According to r2SCAN meta-GGA, K2CdBr2Cl2 [C2/m] (remark: doubtful) has a hole mass (harmonic mean over directions) of 1.413 m_e.
At the Stillinger-Weber (force field) level, HgZn3S3Te [R3m] (+1.6% strain along the [1-100] axis, no transverse cell relaxation) shows a lowest optical phonon at the zone centre (negative if imaginary) of 40.21 cm⁻¹.
According to r2SCAN+rVV10, WMo3Se8 [P-6m2] (+0.75% uniaxial strain along [11-20]) has a calculated smallest direct gap of 1.343 eV.
According to r2SCAN meta-GGA, In5N4P [R3m] (at 5 GPa) has a lowest optical phonon at the zone centre (negative if imaginary) of 34.52 cm⁻¹.
According to MACE-MPA-0 (machine-learned potential), La2RuGaSb [P4/mmm] has a volume of 29 Å³ per atom.
At the HISS+SOC level, La4Se3SCl4 [Pm] shows a hole mass (harmonic mean over directions) of 0.678 m_e and an energy of mixing from LaSeCl and LaSCl in the Pnma structure of 3.608 meV/atom.
According to HSE06 hybrid DFT, Zn2SeTe [I-42d] has a calculated smallest direct gap of 2.219 eV. In experiments on ZnSe0.5Te0.5 (alloy, F-43m), the band gap is 2.3 eV.
At the PBEsol+DMFT level, Nb4GePN2 [P-6m2] shows a calculated band gap of 0.0 eV.
At the GGA-PBEsol level, Cd5ZnS4Se2 [Cm] shows a volume of 25 Å³ per atom.
At the GGA-PBEsol level, schiavinatoite (BNbO4) (remark: without LO-TO splitting) shows a highest zone-center phonon frequency of 972 cm⁻¹.
At the rSCAN level, CaCN2 [R-3m] shows a volume of 14 Å³ per atom. As measured, it has a volume of 14.54 Å³/atom (diffraction).
At the PET-OMAD-S (machine-learned potential) level, Cu6InAl [P-6m2] shows a shear modulus (Hill average) of 46.41 GPa, a Young's modulus (Hill average) of 123.8 GPa, an elastic constant C11 of 178.8 GPa, an elastic constant C12 of 100.0 GPa, an elastic constant C13 of 84.98 GPa and an elastic constant C33 of 219.0 GPa.
According to PBE0, CsMgZnBO3Br2 [R3] (remark: without LO-TO splitting) has a highest zone-center phonon frequency of 1272 cm⁻¹.
At the GGA-PBEsol level, CdBeZn2O4 [I-42m] shows a formation energy of -1.7 eV per atom.
At the GGA-PBEsol level, Heusler HfPd2Sn [Fm-3m] (remark: without LO-TO splitting) shows a highest zone-center phonon frequency of 147 cm⁻¹.
At the MACE-MPA-0 (machine-learned potential) level, ZrTiNi2Ge4 [P4mm] (at 5 GPa) (remark: without LO-TO splitting) shows a highest zone-center phonon frequency of 278 cm⁻¹.
At the PET-OMat-S (machine-learned potential) level, Sn2GeSi [Pmm2] (biaxially strained by +1.5% in the (001) plane) shows a volume of 29 Å³ per atom.
According to r2SCAN meta-GGA, Y3PdAl3Si2 [P-62m] has a density of states within about 0.2 eV of the Fermi level of 0.370 states/eV per atom.
At the PET-OMAD-S (machine-learned potential) level, B5N3PAs [Imm2] (biaxially strained by +1.5% in the (100) plane) shows a mean lattice thermal conductivity at 300 K of 70.22 W/(m K) and a mean lattice thermal conductivity at 300 K with a single isotope of each element of 74.07 W/(m K).
At the GGA-PBEsol level, TaB2 [P63/mmc] shows a bulk modulus of 297 GPa. When TaB2 (AlB2-type hexagonal, P6/mmm) is measured, the bulk modulus is 336.3 GPa (powder, equation of state from high-pressure X-ray diffraction).
According to PET-OMat-S (machine-learned potential), MnFeGa2 [Fm-3m] (remark: without LO-TO splitting) has a highest zone-center phonon frequency of 242 cm⁻¹.
According to PBEsol+DMFT, Sr2MnCdO2Se2 [Cm] (at the lattice parameters of Sr2MnZnO2Se2) has a largest lasting moment of a d shell in the paramagnet of 4.756 μB and a largest instantaneous moment of a d shell of 4.782 μB.
At the DFT-LDA level, Zn2InGa3O8 [R-3m] (remark: doubtful: it includes the strain energy of another functional's geometry) shows a formation energy of -2.2 eV per atom.
According to RPA@r2SCAN, B2 RuSi has a formation energy of -0.6 eV per atom. Experimentally, RuSi (phase not stated) has a formation enthalpy of -67 kJ/mol (298 K).